First-principles data

According to HISS, orthorhombic MgBa5 (No. 65) has an isotropic aggregate V_S of 1.293 km/s and a θ_D from elastic constants of 110.3 K.
According to DFT (PBEsol), orthorhombic ZrLi2Cs2Se4 (No. 21) has an isotropic aggregate V_S of 1.625 km/s and a θ_D from elastic constants of 170.9 K.
At the MACE-MPA-0 (machine-learned potential) level, tetragonal Ni9Co2Mn (No. 139) (I4/mmm ordering, 67% unlike pairs) shows an isotropic aggregate V_S of 3.430 km/s and a θ_D from elastic constants of 510.0 K.
According to PET-OMat-S (machine-learned potential), triclinic InHg2AgSe2S2 (No. 1) has an isotropic aggregate V_S of 1.558 km/s and a θ_D from elastic constants of 171.9 K.
At the DFT (PBEsol) level, trigonal In3Ni2Co (No. 164) shows an isotropic aggregate V_S of 1.961 km/s and a θ_D from elastic constants of 268.2 K.
According to PET-MAD-S 1.6 (machine-learned potential), orthorhombic BiSn2Au4Sb (No. 66) has an isotropic aggregate V_S of 0.973 km/s and a θ_D from elastic constants of 114.7 K.
At the DFT (PBEsol) level, tetragonal Al3Cr (No. 139) shows an isotropic aggregate V_S of 4.779 km/s and a θ_D from elastic constants of 649.3 K.
At the DFT (PBEsol) level, tetragonal Cu4EuP3 (No. 123) shows an isotropic aggregate V_S of 2.894 km/s and a θ_D from elastic constants of 394.6 K.
According to MACE-MPA-0 (machine-learned potential), hexagonal Al3AgNiPtZr3 (No. 189) has an isotropic aggregate V_S of 2.376 km/s and a θ_D from elastic constants of 304.9 K.
According to PET-OMAD-S (machine-learned potential), hexagonal Ru3Zr3Si2Ge (No. 190) has an isotropic aggregate V_S of 3.273 km/s and a θ_D from elastic constants of 433.9 K.
At the PET-MAD-S 1.6 (machine-learned potential) level, hexagonal GaZn4Pt2Si (No. 189) shows an isotropic aggregate V_S of 2.139 km/s and a θ_D from elastic constants of 287.8 K.
According to PET-MAD-S 1.6 (machine-learned potential), Cd4SeSPo2 (Ama2) has an isotropic aggregate V_S of 1.442 km/s and a θ_D from elastic constants of 152.0 K.
At the rev-vdW-DF2 level, tetragonal Ag2SrTe2 (No. 139) shows an isotropic aggregate V_S of 1.419 km/s and a θ_D from elastic constants of 156.9 K.
At the DFT (PBEsol) level, hexagonal Al3CrZr3Si2 (No. 189) shows an isotropic aggregate V_S of 3.953 km/s and a θ_D from elastic constants of 512.6 K.
At the MACE-MPA-0 (machine-learned potential) level, orthorhombic Ti2ZrHfAs2 (No. 63) shows an isotropic aggregate V_S of 3.102 km/s and a θ_D from elastic constants of 398.1 K.
According to DFT (r2SCAN), monoclinic PbGe3SSe3 (No. 8) (remark: doubtful: it relaxed to a cell whose proportions differ from the given one's by over 8%) has an isotropic aggregate V_S of 1.787 km/s and a θ_D from elastic constants of 202.7 K.
According to DFT (r2SCAN), rhombohedral Mn3ReHf2 (No. 166) has an isotropic aggregate V_S of 2.667 km/s and a θ_D from elastic constants of 356.6 K.
In the lab, UAl3 (Pm-3m) shows a Debye temperature of 378 K (calorimetric, compacted powder, from low-temperature T^3 term, adiabatic calorimetry). At the DFT (PBEsol) level, cubic uranium trialuminide (UAl3) (No. 221) shows an isotropic aggregate V_S of 3.158 km/s and a θ_D from elastic constants of 390.0 K.
At the DFT (PBEsol) level, hexagonal CrMnP2 (No. 194) (lattice parameters set to MnWP2 values) shows an isotropic aggregate V_S of 4.040 km/s and a θ_D from elastic constants of 560.8 K.
According to DFT (PBEsol), orthorhombic cadmium aluminate (CdAl2O4) (No. 74) (lattice parameters set to CdFe2O4 values) has an isotropic aggregate V_S of 3.923 km/s and a θ_D from elastic constants of 579.0 K.
At the SevenNet-l3i5 (machine-learned potential) level, orthorhombic Lu2La2SiGeO (No. 63) shows an isotropic aggregate V_S of 2.105 km/s and a θ_D from elastic constants of 246.7 K.
According to DFT (r2SCAN), triclinic GaSeTe (No. 1) has an isotropic aggregate V_S of 1.762 km/s and a θ_D from elastic constants of 191.2 K.
According to DFT (r2SCAN), monoclinic Nb2CaS6 (No. 12) has an isotropic aggregate V_S of 2.533 km/s and a θ_D from elastic constants of 290.3 K.
According to DFT (r2SCAN), Sr4SSe3 (Cmmm) has an isotropic aggregate V_S of 2.700 km/s and a θ_D from elastic constants of 286.0 K.
At the DFT (PBEsol) level, Ti4FeCu3 (P4/mmm) shows an isotropic aggregate V_S of 2.391 km/s and a θ_D from elastic constants of 337.0 K.
According to DFT (r2SCAN), orthorhombic aluminum vanadate (AlVO4) (No. 63) has an isotropic aggregate V_S of 4.541 km/s and a θ_D from elastic constants of 679.1 K.
At the DFT (r2SCAN) level, monoclinic AlHgCuTe3 (No. 8) shows an isotropic aggregate V_S of 1.852 km/s and a θ_D from elastic constants of 198.8 K.
At the DFT (PBEsol) level, tetragonal NiAu5P (No. 123) (remark: doubtful) shows an isotropic aggregate V_S of 1.359 km/s and a θ_D from elastic constants of 180.2 K.
According to hybrid DFT (HSE06), orthorhombic PdCoRuV (No. 47) has an isotropic aggregate V_S of 3.834 km/s and a θ_D from elastic constants of 546.0 K.
According to DFT (LDA), K2AgAuS2 (C2/m) has an isotropic aggregate V_S of 1.524 km/s and a θ_D from elastic constants of 174.9 K.
According to DFT (PBEsol), monoclinic MgLi2SiS2Te2 (No. 5) has an isotropic aggregate V_S of 2.026 km/s and a θ_D from elastic constants of 233.9 K.
When NbO2 (I41/a) is measured, the Debye temperature is 597 K (from elastic constants, from low-temperature ultrasonic elastic constants). When NbO2 (tetragonal, I41/a) is measured, the transverse speed of sound is 4.041 km/s (296 K, Hill average from single-crystal constants, ultrasonic pulse). At the DFT (PBEsol) level, monoclinic niobium dioxide (NbO2) (No. 12) shows an isotropic aggregate V_S of 2.993 km/s and a θ_D from elastic constants of 424.3 K.